Calculated properties

rhombohedral GaAlN2 (R3m), +0.8% biaxial strain in the (0001) plane by rev-vdW-DF2 => CBM effective mass 0.22 m₀
cristobalite-type BPO4, +0.5% biaxial strain in the (001) plane by PBEsol => CBM effective mass 0.58 m₀
sulvanite-type Cu3NbSe4 by PBEsol => CBM effective mass 1.05 m₀
tetragonal MgHgS2 (P-4m2), +2% biaxial strain in the (001) plane, other dimensions held by r2SCAN => CBM effective mass 0.18 m₀
rhombohedral ScInN2 (R-3m) by r2SCAN => CBM effective mass 0.72 m₀
rock-salt CsF (Fm-3m), -3% biaxial strain in the (001) plane, other dimensions held by r2SCAN => CBM effective mass 0.57 m₀
AlN by PBE => CBM effective mass 0.42 m₀
tetragonal Ga2AlAs3 (I-4m2) by revPBE+D3(BJ) => CBM effective mass 0.06 m₀
BeZnSe2 (R3m), +0.5% biaxial strain in the (0001) plane by PBE => CBM effective mass 0.16 m₀
cubic Nb4Fe4Sb3As (P-43m) by revTPSS => CBM effective mass 0.28 m₀
rutile SnO2 (P42/mnm), +3% biaxial strain in the (001) plane, other dimensions held by PBEsol => CBM effective mass 0.15 m₀ [measured: unstrained SnO2 (P42/mnm): electron mass = 0.3 m_e (density-of-states)]
chalcopyrite CuAlTe2 by PBEsol => CBM effective mass 0.10 m₀
rhombohedral Ba2PI (R-3m) by LDA => CBM effective mass 0.40 m₀
GeSi3 (P3m1), -1.6% biaxial strain in the (0001) plane by WC => CBM effective mass 0.23 m₀
tetragonal InBN2 (P-4m2) by PBE => CBM effective mass 0.16 m₀
zinc-blende GaAs (F-43m), -4.5% biaxial strain in the (111) plane by PBEsol => CBM effective mass 0.04 m₀ [measured: unstrained GaAs (zinc blende, F-43m): electron mass = 0.067 m_e (literature value)]